Task: estimate the HSE result for RaSiN2 (Cmce).
Answer: calculated energy band gap 3.90 eV

Task: estimate the r2SCAN+rVV10 result for ZnSnClF3 (R3m).
Answer: formation enthalpy -2.15 eV per atom

Task: estimate the r²SCAN result for Sc3ZrP4 (C2/m).
Answer: total magnetic moment per atom 0.00 μ_B/atom

Q: What does r²SCAN give for the LaY2In3O9(11-20) surface (P63cm) (remark: on (11−20), O nearest to In, H to O)?
A: The E_a(H2O* dissociation, r2SCAN) is 0.44 eV and the transition-state energy E_TS for dissociative adsorption of H2O (r²SCAN) is -0.71 eV.

Task: estimate the r2SCAN+rVV10 result for CsCuSnS3 (I-4m2).
Answer: formation enthalpy -0.78 eV per atom

Task: estimate the r²SCAN result for Cs2InCrF6 (Fm-3m).
Answer: max. atomic moment 2.42 μ_B, magnetization 0.00 T and energy change from FM to the most stable non-FM ordering -1 meV per magnetic atom

Task: estimate the r²SCAN result for MnP-type iron(III) phosphide (Pnma).
Answer: bulk modulus K 170 GPa
When FeP (Pnma) is measured, the bulk modulus is 205 GPa (MnP-type orthorhombic, high-pressure diffraction).

Q: What does r2SCAN+rVV10 give for Cs2S3O10 (P-1)?
A: The V/N is 17.2 Å³ per atom.